At the r2SCAN+rVV10 level, the Cd3Te4Zn(331) surface (space group #215) shows a surface energy of 0.47 J/m².
At the DFT (r2SCAN) level, Ge3Pt9Y2 (space group #15) shows a volume of 16.8 Å³ per atom.
At the r2SCAN+rVV10 level, the NTi3Zn2(211) surface (space group #213) shows a surface energy of 2.37 J/m².
At the r2SCAN+rVV10 level, CrSe4U (space group #10) shows a density of 6.57 g/cm³, an energy above competing phases of 50 meV/atom and a cohesive energy of 4.51 eV/atom.
At the DFT (r2SCAN) level, the GeTi2(001) surface (space group #62) shows a surface energy of 1.89 J/m².
According to DFT (r2SCAN), the Cu4LiTh(100) surface (space group #216) has a work function of 3.51 eV.
According to DFT (r2SCAN), Ir2MgO6 (space group #162) has a shear modulus of 64 GPa and a Young's modulus of 165 GPa.
According to rev-vdW-DF2, BiLiO2 (space group #129) has a volume of 14.0 Å³ per atom. When BiLiO2 (Ibam) is measured, the volume is 14.51 Å³/atom (diffraction).
According to PBE0, Zr8SbSi7O32 (space group I-4) has a theoretical band gap of 1.94 eV.
At the hybrid DFT (HSE06) level, O6Sc3Y (space group #11) shows a least vertical distance from the electrons' band to the next, near its edge, in HSE06, up to 5 eV of 0.90 eV.
At the DFT (r2SCAN) level, Cd7Cs8F48In8Re (space group #8) shows a bulk modulus of 33 GPa.
At the DFT (r2SCAN) level, the BaF8In2(11-1) surface (space group #12) shows a surface energy of 0.50 J/m².
According to r2SCAN+rVV10, a neutral Mn-site vacancy in Mg3MnTe4 (space group #115) (in the manganese-rich limit) has a formation energy of 3.14 eV.
According to r2SCAN+rVV10, SeTe4Zn5 (space group #156) has a binding energy of a hydrogen-like donor of 26.5 meV, an orbital radius of a hydrogen-like donor of 26.9 Å and a static permittivity that screens a point charge of 10.0.
At the r2SCAN, against HSE06's band edges level, a Ni interstitial defect in CdP4Si2Zn (space group #82) shows a defect's donor level, below the conduction-band bottom of 1.68 eV and a defect's deepest level, from the nearer band edge of 0.45 eV.
At the DFT (r2SCAN) level, the SbZr3(110) surface (space group #82) shows an adsorption energy of H by r2SCAN of -1.26 eV.